| formula | symmetry | system | method | remark | result | expt. |
|---|---|---|---|---|---|---|
| CsRbCd2P2 | P4mm | - | r2SCAN+D4+SOC | - | directionally averaged hole effective mass (harmonic mean) 0.534 m_0 | - |
| PtBaAs<sub>2</sub>O<sub>8</sub> | C2/m, No. 12 | - | GGA-PBEsol | doubtful | directionally averaged hole effective mass (harmonic mean) 2.323 m_0 | - |
| AuAgPt<sub>2</sub> | P2/m, No. 10 | +2% (001) biaxial strain | r2SCAN meta-GGA | - | density of states within about 0.2 eV of the Fermi energy 0.505 states/eV per atom; avg. Fermi velocity v<sub>F</sub> 5.960 10⁵ m/s; average in-plane normal stress (+ tensile, − compressive) 5.524 GPa | - |
| HfTiMoPd | F-43m | on the lattice of HfTiMoCu | r2SCAN meta-GGA | - | bulk resistivity at room temperature 11 μΩ cm | - |
| SnOs<sub>2</sub>Ti | Fm-3m, No. 225 | fixed TiOs<sub>2</sub>Ge cell | GGA-PBEsol | without LO-TO splitting | highest Γ-point phonon frequency 271 1/cm | - |
| ThRbCsGeS<sub>4</sub> | P2/m, No. 10 | - | mBEEF | - | effective mass of electrons 0.87 m_0 | - |
| Y<sub>3</sub>LaSr<sub>3</sub>O<sub>9</sub> | R3, No. 146 | - | GGA-PBEsol | - | bulk modulus B<sub>0</sub> 113 GPa | - |
| ilmenite nickel titanate | R-3, No. 148 | under uniaxial strain of -1% in the [0001] direction | GGA-PBEsol | not the ground state; without LO-TO splitting | highest Γ-point phonon frequency 660 1/cm | unstrained NiTiO3 (R-3): highest zone-centre phonon = 705 cm⁻¹ (powder, Raman spectroscopy) |
| NiTiGe | P4/nmm, No. 129 | - | PET-OMat-S (machine-learned potential) | - | bulk modulus B<sub>0</sub> 146 GPa | - |
| TiMo3 | P4/mmm | - | r2SCAN meta-GGA | - | bulk modulus B<sub>0</sub> 224 GPa | - |
| AgCs<sub>2</sub>As | Cmcm, No. 63 | ε<sub>biax</sub> = +4.5% in the (001) plane, all other strains zero | HISS+SOC | - | calculated energy gap 1.6 eV | - |
| AlLaSe<sub>2</sub> | P2<sub>1</sub>/m, No. 11 | - | r2SCAN meta-GGA | - | static dielectric constant ε<sub>0</sub> 32 | - |
| Pd<sub>2</sub>Ta<sub>3</sub> | I4/mmm, No. 139 | - | BEEF-vdW | - | density of states within about 0.4 eV of the Fermi energy 0.753 states/eV per atom | - |
| Zn<sub>4</sub>NiSc | P-6m2, No. 187 | - | MACE-MPA-0 (machine-learned potential) | - | G<sub>H</sub> 59.26 GPa; Young's modulus E in the Hill approximation 149.1 GPa; elastic stiffness coefficient c<sub>11</sub> 181.6 GPa; elastic stiffness coefficient c<sub>12</sub> 68.59 GPa; elastic stiffness coefficient c<sub>13</sub> 57.35 GPa; elastic stiffness coefficient c<sub>33</sub> 195.6 GPa | - |
| AlGaPSb | P-4m2, No. 115 | under an applied pressure of 6 GPa | r2SCAN meta-GGA | without LO-TO splitting | highest Γ-point phonon frequency 434 1/cm | - |
| ScLaLiNaTe<sub>4</sub> | P2/m, No. 10 | - | r2SCAN+rVV10 | - | directionally averaged hole effective mass (harmonic mean) 0.407 m_0 | - |
| B1 magnesium selenide | - | under uniaxial strain of +1.2% in the [001] direction | TASK | - | calculated direct band gap 5.012 eV | unstrained MgSe (zincblende, F-43m): band gap = 4.0 eV |
| BaSrCdSb2 | Cm | - | rMGGAC | - | effective mass of electrons 0.33 m_0 | - |
| PdSnTe<sub>3</sub>S | Cm, No. 8 | - | r2SCAN+D3(BJ) | doubtful; without LO-TO splitting | highest Γ-point phonon frequency 226 1/cm | - |
| MgBi4O8 | P-1 | - | PBEsol+D3(BJ) | - | directionally averaged hole effective mass (harmonic mean) 1.215 m_0 | - |
| TaPt | R-3m | - | PET-OMat-S (machine-learned potential) | - | G<sub>H</sub> 65.94 GPa; Young's modulus E in the Hill approximation 179.3 GPa; total-energy difference E − E_P4/mmm 298.6 meV atom⁻¹; Poisson's ratio ν<sub>H</sub> in the Hill approximation 0.360; longitudinal sound velocity v<sub>l</sub> (polycrystalline) 4.013 km/s; transverse sound velocity v<sub>t</sub> of the polycrystalline aggregate 1.878 km/s | - |
| ZnBeSi<sub>2</sub>Sb<sub>4</sub> | I-4, No. 82 | - | HSE06 hybrid DFT | - | calculated energy gap 1.1 eV | - |
| NiAs-type niobium monosulfide | - | under uniaxial strain of -2% in the [1-100] direction | r2SCAN meta-GGA | - | average lateral strain 0.651 % | - |
| K<sub>2</sub>CsF<sub>3</sub> | P-3m1, No. 164 | - | GGA-PBEsol | - | lowest zone-centre optic mode frequency (negative when imaginary) 58.69 1/cm; one-third of the trace of the high-frequency dielectric tensor 2.195; n<sub>∞</sub> (orientational average) 1.482; linear birefringence (e-ray index minus o-ray index) -0.015 | - |